DFT results

Formula & Space group & Case & Functional & Remark & Result & expt. \\
\hline
ordered W$_{0.5}$Mo$_{0.5}$PAs & Cm, No. 8 & +2% uniaxial strain along [001] & vdW-DF-cx & - & DOS within ~0.2 eV of E$_{F}$ 0.207 states/eV per atom; E(ε) − E(0) 4.344 meV per atom; σ (uniaxial, tension positive) 4.113 GPa & - \\
ordered Hf$_{0.5}$Zr$_{0.5}$NbO$_{4}$ & P2/m, No. 10 & +3% uniaxial strain along [010], other dimensions held & DFT-PBE & - & ⟨d$_{NN}$⟩ 2.182 Å; shortest Nb–neighbor distance in the first coordination shell 2.175 Å; maximum first-shell Nb–neighbour separation r$_{max}$ 2.213 Å & - \\
Zr$_{4}$CN$_{3}$ & Pm$\bar{3}$m, No. 221 & -1.5% biaxial strain in the (001) plane & DFT-PBEsol & - & average volume per atom 11.7 Å³ per atom & - \\
BiRuO$_{3}$ & R3c, No. 161 & -1.5% uniaxial strain along [0001] & DFT-PBE & - & mean lateral strain ε$_{lat}$ 0.336 % & - \\
In$_{3}$Ag$_{5}$O$_{4}$ & Cm, No. 8 & - & rev-vdW-DF2 & - & average volume per atom 19.3 Å³ per atom & - \\
ordered WS$_{1.25}$Se$_{0.75}$ & Pm, No. 6 & +0.5% biaxial strain in the (001) plane & HSE06@PBE & - & calculated E$_{gap}$ 1.26 eV & - \\
ordered W$_{0.5}$Mo$_{0.5}$Se$_{1.5}$Te$_{0.5}$ & - & atomically thin sheet, -1.5% uniaxial strain along a shortest lattice vector & Stillinger-Weber (force field) & - & E(ε) − E(0) 2.478 meV per atom; 2D uniaxial stress σ (positive in tension) -1.626 N/m & - \\
HfSi2O6 & C222 & +3.6% shear strain between [100] and [010] & DFT-PBE & - & effective mass of electrons 0.59 m₀ & - \\
Ca$_{2}$OF$_{2}$ & Cmmm, No. 65 & - & HSEsol & - & calculated E$_{gap}$ 4.40 eV & - \\
Janus SnSSe & P3m1 & - & PBE+D3(BJ) & - & cell parameter a 3.754 Å; unit-cell edge length c 5.909 Å; crystal density 5.291 g/cm^3; ⟨d$_{NN}$⟩ 2.643 Å & - \\
KTiZr$_{2}$O$_{6}$ & P4/mmm, No. 123 & - & DFT-PBEsol & - & ΔH$_{f}$ -2.65 eV atom⁻¹ & - \\
LuSiGeNbO8 & I-4m2 & - & DFT (LDA) & - & lowest ω$_{opt}$(Γ) (< 0 if imaginary) 95.18 cm-1 & - \\
ordered WS$_{0.75}$Se$_{1.25}$ & P3m1, No. 156 & +2% biaxial strain in the (0001) plane & HSE06@PBE & - & calculated E$_{gap}$ 0.75 eV & - \\
stannic oxide (SnO$_{2}$) & - & atomically thin sheet & DFT-PBEsol & - & valence band maximum below the vacuum level 8.40 eV & - \\
MoSn$_{3}$S$_{7}$Te & R3m, No. 160 & - & DFT-PBE & - & ΔH$_{f}$ -0.33 eV atom⁻¹ & - \\
Ir2ClBr5 & Amm2 & - & DFT-PBE & doubtful: it includes the strain energy of another functional's geometry & ΔH$_{f}$ -0.35 eV atom⁻¹ & - \\
Ca2Ag3Ga3 & Pm & +3% biaxial strain in the (010) plane, other dimensions held & vdW-DF2 & - & calculated E$_{gap}$ 0.00 eV & - \\
Mg3ZnS4 & Cmmm & - & SevenNet-0 (machine-learned potential) & - & average volume per atom 17.5 Å³ per atom & - \\
Ca$_{3}$CrReSe$_{7}$ & I4mm, No. 107 & - & DFT-PBEsol & - & ΔH$_{f}$ -0.80 eV atom⁻¹ & - \\
zirconium mononitride (ZrN) & P6$_{3}$/mmc, No. 194 & +1.6% biaxial strain in the (0001) plane & DFT-PBEsol & - & lowest ω$_{opt}$(Γ) (< 0 if imaginary) 171.1 cm-1 & - \\
In$_{3}$Li$_{5}$O$_{4}$ & C2/m, No. 12 & - & PBE+D3(BJ) & - & DOS within ~0.4 eV of E$_{F}$ 0.185 states/eV per atom & - \\
NaLaTi2O6 & Amm2 & - & DFT-PBE & - & cell parameter a 7.857 Å; cell parameter along the b axis 5.512 Å; unit-cell edge length c 5.527 Å; crystal density 4.907 g/cm^3; ⟨d$_{NN}$⟩ 2.054 Å & - \\
wurtzite GaP & P63mc & - & revPBE & - & calculated minimum direct energy gap 1.298 eV & GaP (P63mc): band gap = 2.19 eV (nanostructure, film, 10 K, photoluminescence excitation) \\
BaCuRuAs$_{2}$ & I$\bar{4}$m2, No. 119 & - & DFT-r2SCAN & - & DOS within ~0.4 eV of E$_{F}$ 0.706 states/eV per atom & - \\